Simulation summary

crystal; symmetry; system; functional; volume per atom [Å^3/atom]; lab value
rocksalt germanium(II) sulfide; Fm-3m; -; DFT (LDA); 19; GeS (Pnma): volume = 20.54 Å³/atom (diffraction)
ordered Zn0.5Cd0.5Se; P3m1; superlattice with a 4 + 4 repeat; PET-OMAD-S+D3(BJ) (machine-learned potential); 24; -
CuGe2Sb2As; Cm; -; SOGGA; 25; -
CdYAuGa; F-43m; -; hybrid DFT (HSE06); 21; -